Formula, Space group, Case, Method, Remark, Atomic volume [A^3/atom], observed
cubic Hf3Sb (hafnium antimonide), #223, -, AM05, -, 20.7, -
monoclinic Sn2Ge4Si3C3, #8, -, r²SCAN, -, 18.0, -
monoclinic Mg2HfZrN4 (magnesium hafnium zirconium nitride), #10, +3.6% equibiaxial strain in (010), GGA-PBEsol, -, 11.9, -
tetragonal Ga4NAs2Sb, #121, pressure: 0.5 GPa, LDA, -, 19.8, -
A15 Cr3Pt, -, -, AM05, -, 12.2, volume 13.08 Å³/atom (diffraction)
monoclinic GaSe (gallium selenide), #12, -, rVV10, doubtful: it relaxed to a cell whose proportions differ from the given one's by over 8%, 25.8, GaSe (P63/mmc): volume 24.24 Å³/atom (diffraction)
tetragonal Fr2RhF5 (francium rhodium fluoride), #123, -2% equibiaxial strain in (001), GGA-PBEsol, -, 21.9, -
Na2CdSnSe4, I-4, -, GGA-PBEsol, -, 30.0, -
orthorhombic TaVGe (tantalum vanadium germanide), #69, -, PET-MAD-S 1.6 (machine-learned potential), -, 15.3, -
monoclinic Rh-Sn-Pb compound Rh10SnPb, #12, -, HSE, -, 14.6, -
tetragonal BaZrN2 (barium zirconium nitride), #129, -, HSE, -, 18.1, -
tetragonal YNi2Si2 (yttrium nickel silicide), #139, +2% equibiaxial strain in (110), r²SCAN+SOC, -, 15.1, unstrained YNi2Si2 (I4/mmm): volume 14.97 Å³/atom (diffraction)
hexagonal SrPtAs (strontium platinum arsenide), #194, -, LDA, -, 22.5, -
orthorhombic ZnGa2GeN4, #25, -, GGA-PBEsol, -, 11.4, -
orthorhombic ordered Hg0.6Zn0.4Te, #44, -, GGA-PBEsol, -, 31.7, -
tetragonal NaLiCdSnTe4, #82, -, r²SCAN, -, 35.8, -
As4O2SeS3, P1, -, rVV10, -, 21.6, -
rhombohedral YCd2PO6, #148, -, r²SCAN, -, 11.2, -
SnMgSe2, P63mc, -, rVV10, -, 29.4, -
trigonal ordered In0.5Al0.5N, #156, -0.5% equibiaxial strain in (11-20), r²SCAN, -, 12.9, -
monoclinic HgZnCdSe3 (mercury zinc cadmium selenide), #9, -, r²SCAN, -, 26.8, -
In2GaAl2N5, R3m, -1% uniaxial strain along [1-100], r²SCAN, -, 12.5, -
monoclinic CsHF, #12, +0.75% [100] uniaxial strain, PET-OMAD-S (machine-learned potential), -, 22.7, -
tetragonal ScSbSe, #129, +1.5% [001] uniaxial strain, LDA, -, 23.0, -
zinc blende BeO, -, -, MS-PBEl, -, 7.0, BeO (P63mc): volume 6.90 Å³/atom (diffraction)
hexagonal NaBeAs (sodium beryllium arsenide), #187, -, SCAN, -, 19.0, NaBeAs (P63/mmc): volume 18.85 Å³/atom (diffraction)
rhombohedral In3Al2NP4, #160, -, PET-OMAD-S (machine-learned potential), -, 21.2, -
Fe2P-type Pd2Ge, -, -1% equibiaxial strain in (0001), GGA-PBEsol, -, 14.7, -
monoclinic Cd3SSeTe, #8, -, SevenNet-0 (machine-learned potential), -, 30.6, -
MgHgO2, R-3m, -1.2% uniaxial strain along [0001], r²SCAN, -, 13.3, -
trigonal Ca2SF2, #164, -, GGA-PBEsol, -, 16.9, -
trigonal CsKPH, #156, -, HSE, -, 33.0, -